Computed values

When CHf2N2Nb (I4mm, tetragonal) is calculated with DFT-PBE (remark: doubtful: it includes the strain energy of another functional's geometry), the ΔHf is -1.40 eV/atom. When C4HfNb3 (P-43m, cubic) is calculated with DFT-PBE, the ΔHf is -0.14 eV/atom. We ran DFT (LDA) on AsSb3SeTe5 (Cm, monoclinic) and found that its ΔHf is -0.03 eV/atom. When GaHO2 (Pnnm, orthorhombic) is calculated with DFT (LDA), the ΔHf is -1.90 eV/atom. Measurements on GaHO2 (Pnma) find a formation enthalpy of -705.1 kJ/mol (powder, from solubility measurements and heat-capacity entropy). We ran PET-OMat-S (machine-learned potential) on IrCo2Ni (R-3m) (remark: not the ground state) and found that its ΔHf is 0.07 eV/atom. When CGe4Hf2Si3 (R3m, rhombohedral) is calculated with DFT-PBE, the ΔHf is 0.24 eV/atom. We ran DFT-PBE on CeLaTa2Te2 (P4mm, tetragonal) and found that its ΔHf is -0.30 eV/atom. When Al3AsIn3Sb5 (Pm, monoclinic) is calculated with DFT-PBEsol, the ΔHf is -0.11 eV/atom.